DFT results

compound  symmetry  case  experiment  method  remark  result
tetragonal AgZnAsO4  I-4  -  -  MACE-MPA-0 (machine-learned potential)  without LO-TO splitting  highest Γ-point phonon frequency 782 cm-1
monoclinic SOI2  P2_1/m  in the unit cell of SOBr2  -  HSE06+D3(BJ)  without LO-TO splitting  highest Γ-point phonon frequency 1204 cm-1
tetragonal Hf3Rh2Cu  P4/mmm  -  -  PBEsol  -  density of states within about 0.2 eV of the Fermi energy 0.729 states/eV per atom
tetragonal DyVO4 (dysprosium vanadate)  I4_1/amd  -  highest zone-centre phonon 889 cm⁻¹ (Raman)  MACE-MPA-0 (machine-learned potential)  without LO-TO splitting  highest Γ-point phonon frequency 870 cm-1
tetragonal Ga4BAs5  I-4  -  -  GFN1-xTB (tight binding)  without LO-TO splitting  highest Γ-point phonon frequency 503 cm-1
Pb4O2F2IBr  Cmm2  -  -  SevenNet-0+D3(BJ) (machine-learned potential)  -  S-wave velocity of the polycrystalline material 1.360 km/s; Debye temperature from elastic wave velocities 159.8 K
Mg4GeSe3S2  Cm  -  -  HSE06  -  computed band gap 1.53 eV
Ba2FeSbO6  Fm-3m  -  -  PBEsol  not the ground state  average electron effective mass 0.57 m0
tetragonal Ta5Cr  P4/mmm  -  -  r2SCAN  -  lowest optical phonon frequency at Γ (imaginary shown as negative) 40.92 cm-1
trigonal Mg3Zn3Se4Te2  P3m1  -  -  PBEsol  -  cell volume per atom 26.2 Å^3/atom
cubic V6InSb  Pm-3  -  -  HSE06  without LO-TO splitting  highest Γ-point phonon frequency 264 cm-1
rhombohedral VTaC2  R-3m  in the unit cell of HfTaC2  -  PBEsol+DMFT  -  long-time d-shell moment in the paramagnet (maximum over sites) 0.338 μB; max. d-shell μ_inst 1.842 μB; QP mass enhancement 1.308